{"formula": "spinel HgIn2S4", "xc": "B3LYP", "cell parameter a [angstrom]": 11.106, "measured": "a = 10.812 Å (diffraction)"}
{"formula": "vysotskite (PdS)", "sg": "P42/m", "xc": "r2SCAN+D4", "cell parameter a [angstrom]": 6.508, "lattice constant c [angstrom]": 6.610, "measured": "a = 6.43, c = 6.63 Å (tetragonal)"}
{"formula": "half-Heusler TiPtSn", "xc": "HSEsol", "cell parameter a [angstrom]": 6.122, "measured": "a = 6.16 Å (diffraction)"}
{"formula": "Zr5Pb3", "sg": "P63/mcm, No. 193", "xc": "HSE", "cell parameter a [angstrom]": 8.590, "lattice constant c [angstrom]": 5.843, "measured": "a = 8.529, c = 5.864 Å (D8_8)"}
{"formula": "rhombohedral CsGeBr3", "sg": "R3m", "xc": "vdW-DF-cx", "cell parameter a [angstrom]": 7.802, "lattice constant c [angstrom]": 9.723, "measured": "a = 7.899, c = 9.998 Å (powder X-ray diffraction)"}
{"formula": "Sc5Pb3", "sg": "P63/mcm, No. 193", "xc": "B3LYP", "cell parameter a [angstrom]": 8.560, "lattice constant c [angstrom]": 6.269, "measured": "a = 8.467, c = 6.158 Å (diffraction)"}
{"formula": "perovskite KZnF3", "xc": "optB86b-vdW", "cell parameter a [angstrom]": 4.075, "measured": "a = 4.055 Å (cubic perovskite, X-ray diffraction)"}
{"formula": "LaIn3", "sg": "Pm-3m, No. 221", "xc": "PBE+D3", "cell parameter a [angstrom]": 4.725, "measured": "a = 4.739 Å"}